Calculated properties

crystal	symmetry	case	theory	remark	result	measured
cubic F$_6$PdRb$_2$	#225	-	DFT-LDA	-	effective mass of electrons 1.86 mₑ	-
Pd	-	-2% (110) biaxial strain	GFN1-xTB (tight binding)	-	V/N 15.7 A^3/atom	unstrained Pd (Fm-3m): volume 14.75 Å³/atom (diffraction)
cubic Br$_6$K$_2$Sn	#225	-	GGA-PBEsol	-	V/N 32.3 A^3/atom	-
ZrTi3O8	C222	-	GGA-PBEsol	doubtful	harmonic mean of the directional hole effective masses 2.377 mₑ	-
cubic PbS	#225	lattice fixed to that of PbSe	DFT-LDA	-	calculated band gap E$_g$ 0.31 eV	unstrained PbS (Fm-3m): band gap 0.4 eV (298 K)
hexagonal CInNbY	#186	-	r2SCAN meta-GGA	-	electronic DOS in a window of about ±0.2 eV centered on the Fermi energy 0.342 states/eV per atom	-
GaInP2	P3m1	-	HSE06@PBE	-	calculated band gap E$_g$ 1.39 eV	Ga0.5In0.5P (alloy, F-43m): band gap 1.85 eV (direct)
Ba2ScGaO4F2	I4/mmm	-	GGA-PBE	doubtful: it includes the strain energy of another functional's geometry	E$_{form}$ -2.94 eV/atom	-
monoclinic B$_2$GaN$_2$P	#8	-	rVV10	-	mean Ga-site bond distance (CN = 2) 1.912 Å	-
TaNbO5	Pmc21	-	GGA-PBEsol	-	effective mass of electrons 0.72 mₑ	-
half-Heusler CoNbSb	#216	-	rVV10	-	electronic DOS in a window of about ±0.2 eV centered on the Fermi energy 1.526 states/eV per atom; Fermi velocity averaged over the Fermi surface 1.950 10⁵ m/s	-
L12 Fe3Pd	Pm-3m	-	GGA-PBEsol	-	electronic DOS in a window of about ±0.2 eV centered on the Fermi energy 1.102 states/eV per atom; Fermi velocity averaged over the Fermi surface 3.157 10⁵ m/s; spin polarization near the Fermi level -67.42 %; maximum atom-resolved spin moment 2.662 μB	-
cubic FeNi	#221	-	MACE-MPA-0 (machine-learned potential)	-	V/N 11.7 A^3/atom	FeNi (P4/mmm): volume 11.49 Å³/atom (diffraction)
cubic BaZrO3	Pm-3m	-	GGA-PBE	-	V/N 15.1 A^3/atom	volume 14.73 Å³/atom (diffraction)
1T-PtSe$_2$	#164	-3% (0001) biaxial strain	PBE+D3(BJ)	without LO-TO splitting	ω$_{max}$(Γ) 223 cm⁻¹	-
RuS2	Pnnm	-	SevenNet-l3i5 (machine-learned potential)	-	V/N 15.4 A^3/atom	RuS2 (Pa-3): volume 14.72 Å³/atom (diffraction)